First-principles data

GeSb2Se2Te2 [R-3m], (10-11) surface, 3.5 Å film; r²SCAN; calculated band gap: 0.00 eV
hcp cobalt, (101̄0) surface plane, film thickness 10.6 Å; GGA-PBEsol; calculated band gap: 0.00 eV [experiment: bulk Co (P63/mmc): band gap = 0 eV (a metal, no gap)]
alpha-germanium selenide; DFT-LDA; calculated band gap: 0.77 eV [experiment: band gap = 1.2 eV (optical)]
cubic boron nitride [F4̄3m]; HSE06@PBE; calculated band gap: 5.85 eV [experiment: band gap = 6.0 eV (cubic, uncertainty 0.5 eV, X-ray emission spectra)]
orthorhombic Zn₂NCl [Pna2₁], (100) surface plane, film thickness 9.1 Å; HSE; calculated band gap: 3.05 eV [experiment: bulk Zn2NCl (Pna21): band gap = 3.21 eV]
orthorhombic InAl₂P₃ [Cmc2₁], (100) surface plane, film thickness 12.0 Å; rev-vdW-DF2; calculated band gap: 1.80 eV
V2NbTa2C5 [Immm], (001) surface, 23.0 Å film; GGA-PBEsol; calculated band gap: 0.00 eV
gamma-TiAl [P4/mmm], (110) surface, 14.0 Å film; GGA-PBE; calculated band gap: 0.00 eV [experiment: bulk TiAl (phase not stated): band gap = 0 eV (metallic, no gap)]
2H-tungsten disulfide, 2D form, 3-layer slab; HSE06@PBE; calculated band gap: 1.74 eV [experiment: WS2 (single layer 1H, P63/mmc): band gap = 2.4 eV (monolayer, film)]
Hf2TiGeO8 [P2]; PBE0; calculated band gap: 5.44 eV
BaS3 [P-421m]; PBEsol0; calculated band gap: 3.10 eV [experiment: BaS3 (P-421m): band gap = 2.51 eV (nanostructure, diffuse reflectance)]
Ruddlesden–Popper cesium tetrachlorocadmate, (100) surface plane, film thickness 13.4 Å; HSE; calculated band gap: 4.25 eV [experiment: Cs2CdCl4 (Ruddlesden-Popper n=1, I4/mmm): optical gap = 4.91 eV (nanostructure, 11 nm, diffuse reflectance UV-vis)]